Simulation summary

SiS2-type BeI2 by HSE06+D3(BJ) => calculated E_g^dir 5.066 eV
cubic Cu3N by GGA-PBEsol => volume 13 A^3/atom [lab value: volume 13.87 Å³/atom (diffraction)]
LaH2Br in R-3m, at 4.5 GPa by rVV10 (remark: without LO-TO splitting) => highest Γ-point phonon frequency 1164 cm⁻¹
VTiSiC3 in P3m1, +1.2% shear strain between [11-20] and [1-100] by PET-OMAD-S (machine-learned potential) => E(ε) − E(0) 0.481 meV per atom, shear stress component 1.133 GPa
LiZrNO in Pmmn by r²SCAN => m_e* 0.72 m0
ordered Rb2Se0.5S2.5 in Cm by GGA-PBEsol => B_0 16 GPa
cubic HfV2 in Fd-3m, on the lattice of TaV2 by GGA-PBEsol => DOS near E_F (about ±0.2 eV) 1.745 states/eV per atom
CoNi3Cu2Sn2 in Fmmm by GGA-PBEsol => DOS near E_F (about ±0.4 eV) 0.531 states/eV per atom, arithmetic mean of the Voigt and Reuss shear moduli 75.82 GPa, Hill-averaged Young's modulus 199.1 GPa, maximum zone-centre vibrational frequency of the computational cell 270.0 cm⁻¹, E_mix (ref. Ni2CuSn and Co2CuSn, both P4/mmm) -14.02 meV per atom, isotropic Poisson ratio (VRH) 0.313